{"compound": "potassium rubidium cadmium oxide KRbCd2O3", "space_group": "No. 166", "system": "at a pressure of 1 GPa", "method": "DFT-HSE06", "computed band gap [eV]": 0.6}
{"compound": "rutile SnO2", "system": "-2.4% isotropic strain within the (110) plane", "method": "HSE06@PBE", "computed band gap [eV]": 2.9, "observed": "SnO2 (P42/mnm): band gap = 3.7 eV (n-type)"}
{"compound": "intermetallic MnFe2PdNi2", "space_group": "No. 8", "system": "+1.2% isotropic strain within the (001) plane", "method": "SevenNet-l3i5 (machine-learned potential)", "volume [Å³/atom]": 13}
{"compound": "Mg2Cu2CO", "space_group": "No. 160", "method": "DFT-PBEsol", "formation energy [eV/atom]": -0.2}
{"compound": "cubic NbKO3", "system": "+2.25% isotropic strain within the (001) plane", "method": "DFT-PBEsol", "lowest optical phonon at the zone centre (negative if imaginary) [cm⁻¹]": -300.2, "mean electronic relative permittivity": 6.697, "long-wavelength refractive index (mean over directions)": 2.588, "birefringence (extraordinary less ordinary index)": -0.033, "observed": "unstrained NbKO3 (Amm2): refractive index = 2.2 (single crystal, at 633 nm); unstrained NbKO3 (Pm-3m): electronic permittivity = 4.69; unstrained NbKO3 (orthorhombic, Amm2): size of the birefringence = 0.1323 (single crystal, at 1064 nm)"}
{"compound": "NiPt3GeSi3", "space_group": "No. 6", "system": "at a pressure of 2.5 GPa", "method": "DFT-PBEsol", "longest distance from Ni to its first shell of neighbours [Å]": 2.890, "change in volume [%]": -1.280}
{"compound": "TiSSe", "system": "2D form, with the lattice vectors of SnSSe", "method": "HSE06+SOC", "computed smallest direct gap [eV]": 1.020}
{"compound": "W2MoGe3Si3", "space_group": "I4mm", "system": "-1% biaxial strain in the (001) plane", "method": "DFT-r2SCAN", "strain normal to the (001) plane [%]": 0.408}
{"compound": "zirconium selenide ZrSe2", "system": "2D form", "method": "DFT-PBEsol", "electron affinity [eV]": 5.2}
{"compound": "olivine-type CoLiPO4", "system": "[010] axis strained uniaxially by +3%", "method": "DFT-PBE", "largest spin moment on one atom [μB]": 2.485, "energy relative to the unstrained cell [meV/atom]": 2.771, "uniaxial stress, positive in tension [GPa]": 2.963, "observed": "CoLiPO4 (Pnma): ordered moment = 3.54 μB (for Co, at a low temperature, by neutron diffraction, on a single crystal)"}
{"compound": "MgHgI4", "space_group": "P-4m2", "system": "-1.5% biaxial strain in the (001) plane", "method": "PBE+D3(BJ)", "energy relative to the unstrained cell [meV/atom]": 1.270, "mean in-plane stress, positive in tension [GPa]": -0.342}
{"compound": "InTe", "space_group": "P63/mmc", "system": "+0.75% uniaxial strain along [11-20]", "method": "PBE+D3(BJ)", "energy relative to the unstrained cell [meV/atom]": 0.267, "uniaxial stress, positive in tension [GPa]": 0.323}